Calculated properties

crystal; symmetry; case; functional; remark; average volume per atom [A^3/atom]; measured
FePb; P6/mmm, No. 191; -; LDA; -; 18.1; -
Ti2Zn2C; R-3m, No. 166; -; r²SCAN; -; 14.0; -
Na2ZnSiTe4; I-4, No. 82; -; GGA-PBEsol; -; 31.8; -
ScMo5; C2/m, No. 12; at 12 GPa; OFR2; -; 15.2; -
Hf2CSe; R3m; -; optB88-vdW; -; 15.9; -
CsHS; P2_1/m, No. 11; -; r²SCAN; -; 31.1; -
marcasite IrN2; -; -; SevenNet-l3i5 (machine-learned potential); -; 9.3; -
WTa; Fd-3m, No. 227; -; r²SCAN+SOC; -; 16.8; -
Ti4PtAg; P4/mmm, No. 123; -; r²SCAN+SOC; -; 16.6; -
TaPd2Ni; P4/mmm, No. 123; -1.2% biaxial strain in the (001) plane; vdW-DF2; -; 15.7; -
V2Mn; I4/mmm, No. 139; -1% biaxial strain in the (110) plane; LDA; -; 11.5; -
In2NP; P3m1, No. 156; -0.75% biaxial strain in the (0001) plane; SevenNet-0+D3(BJ) (machine-learned potential); -; 20.1; -
In3Al2P2As3; R3m; -0.5% biaxial strain in the (0001) plane; B3LYP; -; 25.9; -
MgC2; P4_2/mnm, No. 136; +1% biaxial strain in the (001) plane; PET-OMat-S (machine-learned potential); -; 13.1; -
GeSiO4; Cmmm; -; SevenNet-0 (machine-learned potential); -; 8.9; -
SiGeSe4O12; P-1; -; optPBE-vdW; -; 13.9; -
Cs2Li4Br5Cl; I-42m, No. 121; at 1 GPa; PET-OMat-S+D3(BJ) (machine-learned potential); -; 26.9; -
ZnCdP4; Pc, No. 7; -; SevenNet-0 (machine-learned potential); -; 22.0; -
GaSbTe3; P2_1/m, No. 11; -; r²SCAN; -; 32.7; -
PMCA Cu2ZnSnS4; -; -3.6% biaxial strain in the (001) plane; PET-OMAD-S (machine-learned potential); -; 18.9; unstrained Cu2ZnSnS4 (I-4): volume = 20.02 Å³/atom (293 K, diffraction)
Al2NP; P-4m2, No. 115; -; GGA-PBEsol; -; 14.8; -
Ba2IBr3; P-4m2; -; HSE06+D3; -; 40.2; -
AlP; P4_2/mnm, No. 136; -; GFN1-xTB (tight binding); -; 22.5; -
In2AlGaP2Sb2; Pm, No. 6; -; r²SCAN+D4; -; 26.9; -
SrRuIrO6; P312, No. 149; -; r²SCAN; doubtful; 13.9; -
BaNi3; R-3m, No. 166; -2% uniaxial strain along [0001]; LDA; -; 17.7; -
Al2InP3; P3m1, No. 156; -; r²SCAN; -; 22.1; -
Ta3AgAu; I4mm, No. 107; -; EAM (force field); doubtful: it relaxed to a cell whose proportions differ from the given one's by over 8%; 18.2; -
KBe2BO3F2; R32, No. 155; -1.5% biaxial strain in the (10-10) plane; PET-MAD-S 1.6 (machine-learned potential); -; 11.4; unstrained KBe2BO3F2 (R32): volume = 11.78 Å³/atom (diffraction)
AgBiSTe; R3m; -; r²SCAN; -; 25.8; -
B4AsP3; Cm, No. 8; -; LDA; -; 11.8; -
ZnHgTi2O6; R3; -1.2% uniaxial strain along [0001]; SCAN+rVV10; -; 11.1; -